Calculated properties

Calculations on beta-LiSn (I41/amd) with r2SCAN yield a lattice constant a of 4.433 Å and a lattice constant c of 25.72 Å. As measured, LiSn (I41/amd) has a = 4.387, c = 25.511 Å (experimental cell quoted from ICSD 107516). Calculations on the (100) surface of VMn2Al5 (I4/mmm) (3.8 Å film) with SevenNet-0 (machine-learned potential) yield a surface energy of 1.65 J/m2. Calculations on a (110) slab of tetragonal PtNi₄ (I4/m) (4.0 Å thick film) with HISS yield a density of states within about 0.2 eV of the Fermi level of 0.296 states/eV per atom, a spin polarisation near the Fermi level of -19.52 % and a largest spin moment on one atom of 1.012 μB. With r2SCAN, we obtain for a (001) slab of monoclinic Ba₈AuIn₂ (C2/m) (7.6 Å thick film) a work function of 2.50 eV. Calculations on a (110) slab of brannerite (UTi₂O₆) (6.8 Å thick film) with r2SCAN yield a largest spin moment on one atom of 1.646 μB. Calculations on a neutral Nb-site vacancy (VNb) (site 2 of 4) in tetragonal Nb₄WCr₃N₄ (P4mm) (periodic cell with 48 atoms) with r2SCAN yield a mean outward shift of the defect site's first shell of neighbours of 0.058 Å and a largest shift of a host atom of 0.095 Å. Calculations on a neutral O-site vacancy (VO) (site 5 of 5) in triclinic H₄MnPO₅F (P-1) (periodic cell with 24 atoms) with N12-SX yield a theoretical widest gap near the Fermi level of 3.995 eV, a theoretical gap between filled and empty levels of 3.995 eV, a net spin moment of the cell of 10 μB and a largest spin moment on one atom of 4.563 μB. With r2SCAN+D3(BJ), we obtain for orthorhombic ordered Sn₀.₅Ge₀.₅N (Ima2) a mean electron mass of 0.26 m_e. With r2SCAN+D3(BJ)-ATM, we obtain for substitutional Si on the P site (SiP) in tetragonal BaMg₂P₂ (I4/mmm) (sublattice concentration 1/18) a net spin moment of the cell of 1 μB and a largest spin moment on one atom of 0.276 μB. Calculations on trigonal RhCo₃Ni₂ (P3m1) with PBEsol+SOC yield a net moment of 1.12 μB/atom. Calculations on orthorhombic BaAlGaSe₄ (Ama2) with r2SCAN yield a shear modulus (Hill average) of 17.41 GPa, a Young's modulus (Hill average) of 43.74 GPa, an energy of mixing from BaGa2Se4 and BaAl2Se4 in the Cccm structure of 1.673 meV/atom, a Poisson's ratio (Hill average) of 0.256, a longitudinal speed of sound in a polycrystal of 3.455 km/s and a transverse speed of sound in a polycrystal of 1.979 km/s. With r2SCAN+rVV10, we obtain for monoclinic BiSb₃Se₄Te₂ (Cm) a hole mass (harmonic mean over directions) of 0.398 m_e. With PBEsol, we obtain for a neutral Cd-site vacancy (VCd) in trigonal CdZn₃S₂Te₂ (P3m1) (32-atom simulation cell, with respect to the elemental phases) (remark: doubtful) a defect formation energy of 2.76 eV. With r2SCAN, we obtain for a neutral Y vacancy in Y3ZnGa3Ge2 (P31m) (27-atom cell) a density of states within about 0.4 eV of the Fermi level of 0.339 states/eV per atom. Calculations on a neutral F-site vacancy (VF) in rhombohedral TlGaF₆ (R-3) (periodic cell with 32 atoms) with HSE06 (remark: doubtful) yield a theoretical widest gap near the Fermi level of 2.535 eV. With mBEEF, we obtain for tetragonal Au₃Ag (I4/mmm) a density of states within about 0.4 eV of the Fermi level of 0.265 states/eV per atom. With r2SCAN, we obtain for substitutional Pt on the Ta site (PtTa) in tetragonal Ta₂Si (I4/mcm) (sublattice concentration 1/16) a lattice constant a of 6.156 Å, a lattice constant c of 5.032 Å, a mean distance from the doped site to its 15 nearest neighbours of 3.012 Å and a change in volume per atom of -0.720 %. Calculations on a (010) slab of monoclinic ordered Sr₀.₅Ca₀.₅O₂ (C2/m) (7.1 Å thick film) with r2SCAN yield a theoretical smallest direct gap of 2.526 eV. Calculations on a (010) slab of orthorhombic Mn₂B (Fddd) (7.1 Å thick film) with r2SCAN+rVV10 (remark: doubtful: the cells may be in different spin or electronic states, so their differences needn't come from the stated change) yield a density of states within about 0.2 eV of the Fermi level of 0.921 states/eV per atom. With r2SCAN, we obtain for monoclinic Ga₂Al₂PSbAs₂ (Pm) a bulk modulus of 72 GPa. With MACE-MPA-0 (machine-learned potential), we obtain for tetragonal Hf₃NbCN₂ (I4mm) an energy of formation of -1.22 eV/atom. With LDA, we obtain for substitutional Ge on the B site (GeB) (site 1 of 4) in rhombohedral Al₃B₄N₆As (R3m) (6.25% Ge doping) a density of states within about 0.4 eV of the Fermi level of 0.064 states/eV per atom. With HISS, we obtain for substitutional Sn on the Mg site (SnMg) in cubic Ba₂MgRuO₆ (Fm-3m) (sublattice concentration 1/4) (remark: not the ground state) a net spin moment of the cell of 10 μB and a largest spin moment on one atom of 1.862 μB. Calculations on SnGe2 (Cm) with r2SCAN (remark: doubtful: the average over energy may be far from the value at the Fermi level itself, and can even change the other way) yield a density of states within about 0.4 eV of the Fermi level of 0.080 states/eV per atom. With r2SCAN+SOC, we obtain for a neutral Al-site vacancy (VAl) (5-fold site) in tetragonal Ba₂Au₂Al₆Si₃ (I4mm) (periodic cell with 26 atoms) a density of states within about 0.4 eV of the Fermi level of 0.309 states/eV per atom. With HISS+SOC, we obtain for the (110) surface of CsBr2 (I4/mmm) (6.9 Å film) a theoretical smallest direct gap of 3.644 eV. With WC, we obtain for a neutral In antisite on the As site (InAs) (next to 4 In) in orthorhombic In₃Al₂P₃As₂ (Imm2) (30-atom simulation cell, with respect to the elemental phases) (remark: doubtful: it includes the strain energy of another functional's geometry) a defect formation energy of 2.24 eV. With PBEsol, we obtain for Zn3NiO4 (Cmmm) (remark: not the ground state) an energy of formation of -1.15 eV/atom. With r2SCAN, we obtain for monoclinic Sn₂Si₅C₄Ge₃ (Cm) a bulk modulus of 120 GPa. Calculations on a neutral Rb-site vacancy (VRb) in tetragonal Rb₂MgMnF₆ (P4/mmm) (30-atom simulation cell, with respect to the elemental phases) with HSE06 (remark: not the ground state; doubtful: it includes the strain energy of another functional's geometry) yield a defect formation energy of 4.27 eV. With PBEsol, we obtain for a (010) slab of orthorhombic Nb₂TiVO₈ (Imm2) (10.0 Å thick film) (remark: doubtful: a label or description may not fit the structure that was computed) a net moment of 0.16 μB/atom. With r2SCAN, we obtain for substitutional Cr on the Al site (CrAl) in CaF2-type PtAl₂ (sublattice concentration 1/16) a lattice constant a of 5.910 Å, a mean distance from the doped site to its 4 nearest neighbours of 2.588 Å and a change in volume per atom of 0.275 %.